Calculated properties

At the PBE level, a neutral Cl interstitial in Cs3RbCl4 in Cmmm (32-atom cell) shows a net spin moment of the cell of 1 μB and a largest spin moment on one atom of 0.230 μB. At the SCC-DFTB (tight binding) level, a (001)-oriented surface of Si-II (8.6-Å-thick slab) shows a density of states within about 0.2 eV of the Fermi level of 0.403 states/eV per atom. According to PBEsol, a (11-20)-oriented surface of AlWRu in No. 156 (5.7-Å-thick slab) has a work function of 4.43 eV. At the PBEsol level, a substitutional lead impurity in hcp Cd (+2% biaxial strain in the (0001) plane, 1/36 doping) shows a density of states within about 0.4 eV of the Fermi level of 0.386 states/eV per atom. According to PBEsol, FePtSb in No. 189 has a magnetic moment of 0.89 μB per atom. At the LDA level, a (100)-oriented surface of ordered Ga0.8Al0.2Sb in No. 44 (6.6-Å-thick slab) shows an electron affinity of 4.75 eV. According to GFN1-xTB (tight binding), ordered Ge0.25Si0.75C in No. 215 has a volume of 11.5 Å³ per atom. At the SCAN level, a sheet of InGaSe2 in R3m (2 layers) (remark: doubtful) shows an ionization energy of 5.57 eV. At the PBE level, InBAsP in I212121 shows a mean distance from P to its 2 nearest neighbours of 2.058 Å. According to LDA, the (10-10) surface of MnFeTe2 in P-3m1 (14.1 Å film) has a density of states within about 0.2 eV of the Fermi level of 0.813 states/eV per atom, a spin polarisation near the Fermi level of -9.24 % and a largest spin moment on one atom of 3.404 μB. According to LDA, a two-dimensional crystal of ordered Zr0.5Ti0.5PCl in No. 25 (number of layers: 1) has a density of states within about 0.2 eV of the Fermi level of 0.155 states/eV per atom. At the PBEsol level, PbFCl-type BaFBr shows a calculated widest gap near the Fermi level of 4.658 eV and a calculated gap between filled and empty levels of 4.658 eV. In experiments on BaFBr (P4/nmm), the band gap is 8.3 eV (excitation spectrum threshold).